Simulation summary

Task: estimate the r2SCAN result for Sc5Rh4Ge10 in P4/mbm.
Answer: volume 17.6 Å³/atom

Task: estimate the r2SCAN result for Mg16Hf7MoO32 in C2/m.
Answer: volume 12.7 Å³/atom

Task: estimate the r²SCAN+rVV10 result for Y3Cu11 in Immm.
Answer: volume 15.2 Å³/atom

Task: estimate the r2SCAN result for Cu3Au5 in P4/mmm.
Answer: volume 15.3 Å³/atom

Q: What does r2SCAN give for FeCoB in Ima2?
A: The volume is 8.8 Å³/atom.

Q: What does r2SCAN give for K5ScO4 in Pmmn?
A: The volume is 20.7 Å³/atom.

Q: What does r²SCAN+U+rVV10 give for NiSeO4 in Cmcm?
A: The volume is 11.5 Å³/atom.
In experiments on NiSeO4 (Cmcm), the volume is 11.58 Å³/atom (diffraction).

Task: estimate the r2SCAN result for BaPd2PbAs in I4/mmm.
Answer: volume 23.4 Å³/atom

Q: What does r2SCAN give for Ruddlesden-Popper Ca2MnO4 in I41/acd?
A: The volume is 11.5 Å³/atom.

Task: estimate the r2SCAN result for NaLu(SO4)2 in I-4.
Answer: volume 10.7 Å³/atom

Task: estimate the r2SCAN result for Ca3Ni2Ga9 in Immm.
Answer: volume 17.6 Å³/atom

Q: What does r²SCAN+rVV10 give for Janus SnSeS in P3m1?
A: The volume is 24.7 Å³/atom.

Q: What does r²SCAN+rVV10 give for Bi2Se2S in Pnma?
A: The volume is 27.0 Å³/atom.

Q: What does r²SCAN+rVV10 give for CdAlSbTe in Pmn21?
A: The volume is 31.6 Å³/atom.

Task: estimate the r2SCAN result for CsCuO2 in Cmcm.
Answer: volume 21.9 Å³/atom
In experiments on CsCuO2 (Cmcm), the volume is 21.59 Å³/atom (diffraction).

Task: estimate the r2SCAN result for TbY2Ni in Pnma.
Answer: volume 26.5 Å³/atom